Calculated properties

cubic Laves phase Ir₂Y (-1.5% biaxial strain in the (001) plane) was studied in DFT-PBEsol, where its lowest ω_opt(Γ) (< 0 if imaginary) equals 53.82 cm-1.
As measured, CdSe (P63mc) has a bulk modulus of 53 GPa (wurtzite). wurtzite CdSe was studied in DFT (r2SCAN), where its B_0 equals 52 GPa.
Within PET-OMat-S (machine-learned potential), rhombohedral TiPbN₂ [R3̄m] is found to have a B_0 of 148 GPa.
A free-standing 2D crystal of SnZrS₄ was studied in optB88-vdW (remark: doubtful: it includes the strain energy of another functional's geometry), where its formation energy per atom equals -1.1 eV per atom.